DFT results

compound; space group; system; theory; remark; result; experiment
FeTaCSe2; P3m1; -; r2SCAN+D3(BJ); -; electronic density of states near the Fermi level (within about 0.2 eV) 0.378 states/eV per atom; -
GaAl3N2As2; P3m1, no. 156; on the lattice of GaAl3N2P2; DFT (r2SCAN); -; electronic density of states near the Fermi level (within about 0.2 eV) 0.065 states/eV per atom; -
ordered Zr0.5Ti0.5Te2; C2/m, no. 12; at 2 GPa; DFT (LDA); -; electronic density of states near the Fermi level (within about 0.2 eV) 0.405 states/eV per atom; -
Zr2AuGa; P4/mmm, no. 123; -; HISS; -; "electronic density of states near the Fermi level (within about 0.2 eV) 0.638 states/eV per atom; average electron speed at the Fermi level 4.591 10⁵ m/s"; -
Ta3W5; I-4m2, no. 119; -; DFT (PBEsol); -; "electronic density of states near the Fermi level (within about 0.2 eV) 0.420 states/eV per atom; G_VRH 116.0 GPa; polycrystalline Young's modulus (Hill) 305.7 GPa; elastic stiffness c11 428.6 GPa; elastic stiffness c12 218.2 GPa; elastic stiffness c13 192.2 GPa"; -
NbVN2; Imm2, no. 44; -; vdW-DF-cx; -; "electronic density of states near the Fermi level (within about 0.2 eV) 0.154 states/eV per atom; average electron speed at the Fermi level 2.661 10⁵ m/s"; -
MgYPt4; F-43m, no. 216; on the lattice of MgYNi4; PBEsol+SOC; -; electronic density of states near the Fermi level (within about 0.2 eV) 0.476 states/eV per atom; -
HfZrTiTe6; P3m1; -; HSE12s+SOC; -; electronic density of states near the Fermi level (within about 0.2 eV) 0.228 states/eV per atom; -
Mn2CoSn; F-43m, no. 216; +2% biaxial strain in the (111) plane, other dimensions held; DFT (PBEsol); doubtful; "electronic density of states near the Fermi level (within about 0.2 eV) 1.144 states/eV per atom; average electron speed at the Fermi level 1.094 10⁵ m/s; spin polarisation of the electronic states near the Fermi level 67.59 %; maximum local spin moment 3.100 Bohr magnetons; E_strained − E_unstrained 11.88 meV per atom; average in-plane stress (tensile positive) 6.921 GPa"; -
Y2Ru2Zn; Immm, no. 71; +2.4% shear strain between [010] and [100]; DFT (r2SCAN); -; "electronic density of states near the Fermi level (within about 0.2 eV) 0.810 states/eV per atom; E_strained − E_unstrained 1.524 meV per atom; shear stress 1.044 GPa"; -
Ba2MgIn3; Cm, no. 8; at 1 GPa; HSE12s+SOC; -; electronic density of states near the Fermi level (within about 0.2 eV) 0.444 states/eV per atom; -
ZrNiSi; P4/nmm, no. 129; -; SCAN; -; electronic density of states near the Fermi level (within about 0.2 eV) 0.555 states/eV per atom; -
PtTiCuAl3; Pmm2; -; r2SCAN-L; -; electronic density of states near the Fermi level (within about 0.2 eV) 0.491 states/eV per atom; -
In2B3P5; Imm2; -; DFT (LDA); -; electronic density of states near the Fermi level (within about 0.2 eV) 0.080 states/eV per atom; -
RhPdCuAl; F-43m, no. 216; at 3 GPa; DFT (r2SCAN); -; "electronic density of states near the Fermi level (within about 0.2 eV) 0.256 states/eV per atom; average electron speed at the Fermi level 6.777 10⁵ m/s"; -
La2NiSi3; Pmm2, no. 25; -; WC; -; electronic density of states near the Fermi level (within about 0.2 eV) 0.461 states/eV per atom; -
BaYSb; P4/nmm; -; DFT (PBEsol); -; "electronic density of states near the Fermi level (within about 0.2 eV) 1.515 states/eV per atom; G_VRH 11.92 GPa; polycrystalline Young's modulus (Hill) 31.71 GPa; elastic stiffness c11 60.86 GPa; elastic stiffness c12 26.66 GPa; elastic stiffness c13 18.50 GPa"; -
rutile molybdenum dioxide; P4_2/mnm, no. 136; -; LAK; -; "electronic density of states near the Fermi level (within about 0.2 eV) 0.201 states/eV per atom; spin polarisation of the electronic states near the Fermi level 100 %; maximum local spin moment 1.892 Bohr magnetons"; -
Hg2Ga2S3Se; Cm, no. 8; on the lattice of In2Ga2S3Se; rVV10; -; electronic density of states near the Fermi level (within about 0.2 eV) 0.510 states/eV per atom; -
Sc2SbSe; P4/mmm, no. 123; -; rev-vdW-DF2; -; "electronic density of states near the Fermi level (within about 0.2 eV) 0.479 states/eV per atom; average electron speed at the Fermi level 5.268 10⁵ m/s"; -
IrNiSi2; Pmn21; -; mBEEF; -; electronic density of states near the Fermi level (within about 0.2 eV) 0.161 states/eV per atom; -
Si2CGe; Pmm2, no. 25; -; optB86b-vdW; -; electronic density of states near the Fermi level (within about 0.2 eV) 0.109 states/eV per atom; -
HfTiAg; P4/nmm, no. 129; -; mBEEF; -; electronic density of states near the Fermi level (within about 0.2 eV) 0.655 states/eV per atom; -
ordered Hf0.5Zr1.5Au; P4mm, no. 99; -; vdW-DF-cx; -; electronic density of states near the Fermi level (within about 0.2 eV) 0.500 states/eV per atom; -
CaCu2P4; I4/mmm, no. 139; -; hybrid DFT (HSE06); -; electronic density of states near the Fermi level (within about 0.2 eV) 0.205 states/eV per atom; -
Heusler MnRu2Sn; -; -; WC; not the ground state; "electronic density of states near the Fermi level (within about 0.2 eV) 0.775 states/eV per atom; average electron speed at the Fermi level 2.691 10⁵ m/s; spin polarisation of the electronic states near the Fermi level 90.02 %; maximum local spin moment 3.102 Bohr magnetons"; ordered moment = 3.4 μB (for Mn, 15 K, neutron powder diffraction)
AgY2; P4/mmm, no. 123; on the lattice of MgY2; DFT (PBEsol); -; "electronic density of states near the Fermi level (within about 0.2 eV) 1.128 states/eV per atom; polarization-averaged intraband plasma energy 3.312 eV; in-plane Drude plasma frequency 3.814 eV; ωp ∥ c 1.954 eV; orientationally averaged ρλ figure of merit 15.27 10⁻¹⁶ Ω m²; basal-plane ρλ 11.62 10⁻¹⁶ Ω m²"; -
NbSnS2Se2; P-3m1, no. 164; +2.4% biaxial strain in the (0001) plane; DFT (LDA); -; "electronic density of states near the Fermi level (within about 0.2 eV) 0.375 states/eV per atom; E_strained − E_unstrained 11.62 meV per atom; average in-plane stress (tensile positive) 3.650 GPa"; -
BaLaNi2P2; P-3m1, no. 164; on the lattice of BaLaNi2As2; DFT (LDA); -; electronic density of states near the Fermi level (within about 0.2 eV) 0.489 states/eV per atom; -
In5Ni; P4/mmm; on the lattice of Mg5Ni; DFT (LDA); -; electronic density of states near the Fermi level (within about 0.2 eV) 0.402 states/eV per atom; -
RhCuAl4; P3m1; -; DFT (LDA); -; electronic density of states near the Fermi level (within about 0.2 eV) 0.407 states/eV per atom; -
Pt3GeSi2; Cm, no. 8; -; DFT (r2SCAN); -; "electronic density of states near the Fermi level (within about 0.2 eV) 0.363 states/eV per atom; polarization-averaged intraband plasma energy 6.120 eV; orientationally averaged ρλ figure of merit 11.20 10⁻¹⁶ Ω m²"; -